{"compound": "In7NP6", "space_group": "I-4m2", "method": "hybrid DFT (HSE06)", "remark": "without LO-TO splitting", "top zone-centre optical mode [cm⁻¹]": 417}
{"compound": "GeTe2", "space_group": "P41212", "method": "r2SCAN50+SOC", "theoretical Eg^dir [eV]": 3.384}
{"compound": "BaCO3", "space_group": "C2/m", "method": "TASK", "theoretical band gap [eV]": 6.5}
{"compound": "HfRu2B2", "space_group": "I4/mmm", "method": "BEEF-vdW", "remark": "without LO-TO splitting", "top zone-centre optical mode [cm⁻¹]": 565}
{"compound": "kawazulite (Bi2Te2Se)", "method": "EV93", "theoretical band gap [eV]": 0.6, "lab value": "band gap = 0.3 eV"}
{"compound": "Cs2PtCl2Br2", "space_group": "Pmm2", "system": "-2% isotropic strain within the (001) plane", "method": "HISS", "theoretical band gap [eV]": 4.1}
{"compound": "Sr2LiO2Br", "space_group": "R-3m", "method": "DFT (PBEsol)", "volume per atom [Å^3/atom]": 21}
{"compound": "BaCa3O4", "space_group": "Cmmm", "method": "PBEsol+D3(BJ)", "E_form [eV/atom]": -3.2}
{"compound": "W2Ta", "space_group": "Cmcm", "system": "lattice fixed to that of W2Mo", "method": "TASK", "density of states within about 0.2 eV of the Fermi energy [states/eV per atom]": 0.363}
{"compound": "Hf3C2N", "space_group": "I4/mmm", "method": "r2SCAN-L", "volume per atom [Å^3/atom]": 12}
{"compound": "rock-salt LaO", "space_group": "Fm-3m", "method": "DFT (r2SCAN)", "volume per atom [Å^3/atom]": 17}
{"compound": "Ba3Lu4O9", "space_group": "R32", "system": "-1% isotropic strain within the (0001) plane", "method": "vdW-DF-cx", "theoretical band gap [eV]": 3.2, "lab value": "unstrained Ba3Lu4O9 (R3): band gap = 5.64 eV (powder, diffuse reflectance)"}